Simulation summary

1. BaSrZr2O6 (space group P4/mmm), at 4 GPa: DFT-PBE volume 14.5 Å³/atom
2. wurtzite MgO (space group P6₃mc, No. 186): PET-MAD-S 1.6 (machine-learned potential) volume 11.8 Å³/atom; vs measured: MgO (Fm-3m): volume = 9.34 Å³/atom (diffraction)